| Formula | Symmetry | Case | Theory | Remark | Result | expt. |
|---|---|---|---|---|---|---|
| PtNiSi | F-43m, #216 | at 5 GPa | AM05 | - | volume 13.9 Å³ per atom | - |
| In2GaAlP2As2 | Pm, #6 | - | PBE | - | shortest distance from As to its first shell of neighbours 2.480 Å; longest distance from As to its first shell of neighbours 2.669 Å | - |
| hcp Mg | P63/mmc | - | RPBE | - | volume 23.6 Å³ per atom | volume = 23.79 Å³/atom (diffraction) |
| V2InSe2O10 | P1, #1 | - | r2SCAN | - | net magnetic moment 0.20 μB per atom | - |
| TiSiO4 (titanium orthosilicate) | Cmmm, #65 | at 5 GPa | PBEsol | - | bulk modulus 281 GPa | - |
| LaPtAl3 | I4mm, #107 | - | rev-vdW-DF2 | - | density of states within about 0.2 eV of the Fermi level 0.502 states/eV per atom | - |
| α-manganous sulfide | Fm-3m, #225 | -1.2% biaxial strain in the (001) plane | rev-vdW-DF2 | not the ground state | volume 15.5 Å³ per atom | unstrained MnS (Fm-3m): volume = 17.82 Å³/atom (diffraction) |
| wurtzite MgO | P63mc | - | PBE0@PBE | - | calculated band gap 5.78 eV | MgO (Fm-3m): band gap = 7.7 eV (direct, optical) |
| Ni6InAs | P4/mmm, #123 | - | PBEsol | doubtful | density of states within about 0.2 eV of the Fermi level 0.593 states/eV per atom | - |
| calcite-type scandium orthoborate | - | - | WC | - | volume 9.9 Å³ per atom | volume = 9.93 Å³/atom (diffraction) |
| SrRuO3 (monostrontium ruthenate) | Imma, #74 | - | PBE | - | density of states within about 0.2 eV of the Fermi level 0.390 states/eV per atom; spin polarisation near the Fermi level -52.37 %; largest spin moment on one atom 1.360 μB; energy relative to the I4/mcm structure -5.18 meV/atom | SrRuO3 (perovskite, Pnma): ordered moment = 1.4 μB (for Ru, neutron diffraction) |
| Zr6CN5 | C2/m, #12 | - | PBE | - | lattice constant a 10.32 Å; lattice constant b 4.616 Å; lattice constant c 6.529 Å; density 7.084 g/cm³; mean distance to the nearest neighbour 2.294 Å; β of the conventional cell 108.4 ° | - |
| InAlN2 | P3m1, #156 | - | PBE | - | calculated band gap 1.04 eV | Al0.5In0.5N (alloy, wurtzite, P63mc): optical gap = 2.56 eV (film, sputtered on sapphire, degenerate n-type 10^20-10^21 cm-3, Burstein-Moss shifted) |
| Pb4SSeTe2 | Pm, #6 | - | r2SCAN | - | lattice constant a 7.559 Å; lattice constant b 4.363 Å; lattice constant c 8.138 Å; density 7.394 g/cm³; mean distance to the nearest neighbour 2.928 Å; β of the conventional cell 90.05 ° | - |
| antifluorite dimagnesium stannide | Fm-3m, #225 | at 0.5 GPa | PBEsol | - | density of states within about 0.2 eV of the Fermi level 0.078 states/eV per atom | - |
| Mg2SSe | P3m1, #156 | - | r2SCAN | - | volume 24.4 Å³ per atom | - |